Calculated properties

| compound | symmetry | case | method | remark | result | experiment |
|---|---|---|---|---|---|---|
| r-BN | R3m | ultrathin sheet, 4L | GLLB-SC | - | computed bandgap energy 7.02 eV | BN (R3m): optical gap = 6.15 eV (film, 1 layer, 4 K, deep-UV reflectance contrast) |
| SrCu2O3 (100) surface | Cmmm | film 9.8 angstroms in thickness | DFT (LDA) | - | density of states within about 0.2 eV of the Fermi energy 0.644 states/eV per atom | - |
| Zn2C | Pnnm | Co dopant on a Zn site (Co(Zn)), sublattice concentration 1/16 | DFT (r2SCAN) | - | density of states within about 0.4 eV of the Fermi energy 0.167 states/eV per atom | - |
| NiAs-type TiS (10-10) surface | - | film 11.3 angstroms in thickness | DFT (PBE) | - | work function 3.96 eV | - |
| In2GaAsSb2 | P3m1 | Al dopant on an In site (Al(In)) (next to 3 As and 1 Sb), sublattice concentration 1/8 | DFT (LDA) | - | substitution energy -0.23 eV | - |
| HfTi3Si8 | C222 | Ga substituting for Si (site 1 of 3), 1 in 16 | DFT (PBEsol) | - | density of states within about 0.4 eV of the Fermi energy 0.385 states/eV per atom | - |
| TiCu2 | Cmcm | (001) surface, 10.9 Å film | WC | - | work function 4.53 eV | - |
| AuCu5 | P2/m | - | DFT (PBE) | - | atomic volume 13.1 Å^3/atom | - |
| HfTeS | - | ultrathin sheet | DFT (r2SCAN) | - | length of lattice vector a 3.787 angstrom; mean distance to the closest neighbouring atom 2.654 angstrom; thickness t measured between outermost atomic centres 3.747 angstrom; mean S–neighbor distance (3 nearest neighbors) 2.552 angstrom; mean Te–neighbor distance (3 nearest neighbors) 2.880 angstrom | - |
| In6P3SbAs2 | P31m | O dopant on a P site (O(P)), sublattice concentration 1/9 | r2SCAN0 | - | computed widest band gap in the vicinity of the Fermi level 1.018 eV; computed HOMO-LUMO energy gap ΔEHL 0.571 eV; maximum local spin moment 0.060 μB | - |
| zinc blende SnC (110) surface | - | H-terminated 8.9 Å slab | PBE0@PBE | - | electron affinity (EA) 2.13 eV | - |
| ZnSiP2 (11-20) surface | R3m | film 5.7 angstroms in thickness | PET-OMat-S (machine-learned potential) | - | surface energy per unit area 0.64 J m-2 | - |
| Hf4TiS10 | P-1 | - | PBE+D3(BJ) | - | length of lattice vector a 3.567 angstrom; b 5.716 angstrom; c lattice constant 15.52 angstrom | - |
| fluorite CdF2 (111) surface | - | film 6.2 angstroms in thickness | DFT (r2SCAN) | - | electron affinity (EA) 4.62 eV | CdF2 (fluorite, Fm-3m): electron affinity = 4 eV (single crystal, photoemission yield) |
| Sc5InN6 | C2/m | C dopant on a N site (C(N)) (next to 1 In and 5 Sc), sublattice concentration 1/12 | DFT (PBEsol) | - | computed widest band gap in the vicinity of the Fermi level 0.359 eV; computed HOMO-LUMO energy gap ΔEHL 0.000 eV | - |
| GaAl2N3 | Cm | neutral vacancy on the N sublattice (V(N)) (site 6 of 6), 24-atom cell, chemical potentials of the pure elements | PET-OMat-S (machine-learned potential) | - | ΔEf 4.22 eV | - |
| Ge4Si3C (11-20) surface | R3m | film 9.4 angstroms in thickness | DFT (LDA) | doubtful: it includes the strain energy of another functional's geometry | surface energy per unit area 0.89 J m-2 | - |
| HfZr3CN3 | Amm2 | - | DFT (PBE) | - | density of states within about 0.4 eV of the Fermi energy 0.281 states/eV per atom; mixing energy relative to HfZr3N4 and HfZr3C4 in the Cmmm structure -34.91 meV/atom | - |
| CuInSSe (010) surface | Cc | film 12.2 angstroms in thickness | DFT (PBE) | - | ionisation energy 5.02 eV | - |
| LaYO3 | R32 | Sr dopant on an Y site (Sr(Y)), sublattice concentration 1/6 | vdW-DF-C09 | doubtful: it includes the strain energy of another functional's geometry | substitution energy 3.78 eV | - |
| TiSi | Cmmm | (100) surface, 5.4 Å film | DFT (PBE) | - | density of states within about 0.2 eV of the Fermi energy 0.875 states/eV per atom | - |
| CrMn2Te3 | P-1 | - | DFT (PBEsol) | - | length of lattice vector a 3.981 angstrom; b 6.109 angstrom; c lattice constant 10.53 angstrom | - |
| MgO | P42/mnm | neutral vacancy on the Mg sublattice (V(Mg)), 32-atom host supercell, Mg-rich regime | SevenNet-l3i5+D3(BJ) (machine-learned potential) | - | ΔEf 8.94 eV | - |
| CdMgZn2S2Se2 | P2 | - | DFT (PBEsol) | - | bulk elastic modulus 62 GPa | - |